DFT results

Zn-site Hg (HgZn) (site 6 of 8) in trigonal ordered ZnS$_{0.625}$Te$_{0.375}$ (space group P3m1) (site fraction 1/32) was studied in HSE06 hybrid DFT, where its unit-cell edge length a equals 4.042 Å, its cell parameter along the c axis equals 26.45 Å, its average distance from the impurity site to the 4 nearest atoms equals 2.561 Å and its volumetric strain based on volume per atom equals 0.781 %.
tetragonal BaCdCr$_2$O$_8$ (space group I-4m2) was studied in HSE06 hybrid DFT, where its unit-cell edge length a equals 7.523 Å, its cell parameter along the c axis equals 6.578 Å, its ρ equals 4.297 g/cc, its average distance from each atom to its closest neighbor equals 1.783 Å and its mean Ba–neighbor distance (8 nearest neighbors) equals 2.631 Å.
Ir-site Zr (ZrIr) in D019 MoIr$_3$ (Zr doping level: 16.7%) was studied in r2SCAN meta-GGA, where its unit-cell edge length a equals 5.592 Å, its cell parameter along the c axis equals 4.489 Å, its average distance from the impurity site to the 12 nearest atoms equals 2.802 Å and its volumetric strain based on volume per atom equals 5.686 %.
When Nb2AlC (P63/mmc) is measured, a = 3.107, c = 13.888 Å (X-ray diffraction) and the density is 6.5 g/cm³ (theoretical density from lattice parameters). Nb$_2$AlC MAX phase (space group P6$_3$/mmc) was studied in r2SCAN meta-GGA, where its unit-cell edge length a equals 3.106 Å, its cell parameter along the c axis equals 13.93 Å, its ρ equals 6.415 g/cc, its average distance from each atom to its closest neighbor equals 2.354 Å and its mean Al–neighbor distance (12 nearest neighbors) equals 2.987 Å.